crystal, symmetry, case, functional, remark, result, measured
Zr3In, P63/mmc, -, PET-OMAD-S (machine-learned potential), -, lowest zone-center optical phonon frequency (negative if imaginary) 85.27 cm-1, -
Y2ScInN4, Cmmm, at 4 GPa, PET-MAD-S 1.6+D3(BJ) (machine-learned potential), -, atomic volume 13.0 A^3/atom, -
rhombohedral As1 Cd2 O6 Y1, "R3, rhombohedral", at the lattice parameters of YCd2SbO6, DD-r²SCANH, -, calculated E_gap 3.85 eV, -
tetragonal K1 Li1 O4 W1, "I-4, tetragonal", -, PET-OMat-S (machine-learned potential), without LO-TO splitting, highest phonon wavenumber at q = 0 (without LO–TO splitting) 894 cm-1, -
orthorhombic Cr1 Hf1 N3 Nb1, "Imm2, orthorhombic", -, WC, -, density of states N(E) averaged over approximately E_F ± 0.4 eV 0.488 states/eV per atom; spin polarization P close to the Fermi level 21.41 %; largest on-site spin moment 2.446 μB, -
orthorhombic Al1 N3 Sc2, "Pmmm, orthorhombic", -, SCAN0, -, calculated E_gap 2.44 eV, -
Sr6Ca2N4Se, R3m, +1.6% biaxial strain in the (0001) plane, r2SCAN, -, lowest zone-center optical phonon frequency (negative if imaginary) 62.04 cm-1, -
triclinic As4 Ru1, "P-1, triclinic", -, PBEsol, -, polycrystalline transverse sound velocity 3.223 km/s; Θ_D (elastic) 401.1 K, -
CdNiC2O6, R-3, -, vdW-DF-cx, -, calculated E_gap 1.52 eV, -
tetragonal ordered Cd0.6Zn0.4Te, "I-4m2, tetragonal", -, HSE06, -, calculated E_gap 1.67 eV, "Cd0.6Zn0.4Te (alloy, F-43m): band gap 1.84 eV (film, 4.5 K, exciton photoluminescence plus binding energy)"
monoclinic ordered Cd0.5Hg0.5Se0.25S0.5Te0.25, "Pm, monoclinic", under uniaxial strain of +2% in the [010] direction, HSE06, -, calculated lowest direct band-gap energy E_dir 0.404 eV, -
monoclinic ordered HfPtSTe2.5Se0.5, "Cm, monoclinic", -, BEEF-vdW, -, calculated E_gap 0.00 eV, -
hexagonal Mn2 Ni3 Y1, "P6/mmm, hexagonal", -, LDA, -, density of states N(E) averaged over approximately E_F ± 0.2 eV 0.891 states/eV per atom; spin polarization P close to the Fermi level -16.68 %; largest on-site spin moment 2.955 μB, -
rhombohedral Al1 Hf2 Pt3, "R-3m, rhombohedral", -, MACE-MPA-0 (machine-learned potential), -, lowest zone-center optical phonon frequency (negative if imaginary) -45.05 cm-1, -
trigonal Au2 In2 Mg1 Na1, "P-3m1, trigonal", -, OFR2, -, E_f -0.36 eV/atom, -
tetragonal Ag1 Br1, "P4_2/mnm, tetragonal", -, MVS, -, calculated E_gap 2.03 eV, "Ag1 Br1 (rock-salt, Fm-3m): band gap 2.7 eV"
orthorhombic O5 Pb1 Ti2, "Pmmn, orthorhombic", -, PBEsol, -, ε(0) 26.4, -
triclinic ordered Au5Sn0.5Ge0.5, "P-1, triclinic", -, r2SCAN, -, compression modulus 130 GPa, -
Sn3Si6C, Imm2, at 1 GPa, vdW-DF2, -, calculated E_gap 0.00 eV, -
Ta3Nb3Cd3Ag, Amm2, -, optPBE-vdW, -, atomic volume 19.3 A^3/atom, -
orthorhombic Al1 B4 N3 P2, "Imm2, orthorhombic", -, r2SCAN, -, E_f -0.34 eV/atom, -
monoclinic Re3 S5 Te1, "Cm, monoclinic", -, HSE06+D3(BJ), -, density of states N(E) averaged over approximately E_F ± 0.4 eV 0.316 states/eV per atom, -
monoclinic Cs1 F3 Ge1, "P2_1/m, monoclinic", -, PBEsol, -, E_f -2.49 eV/atom, -
NbVB8, C2/m, -, r2SCAN, -, density ρ 4.497 g/cm³; average nearest-neighbor distance 1.882 angstrom; a-axis lattice constant 5.816 angstrom; unit-cell edge length b 5.736 angstrom; c 5.811 angstrom; conventional unit cell angle β 118.7 degrees, -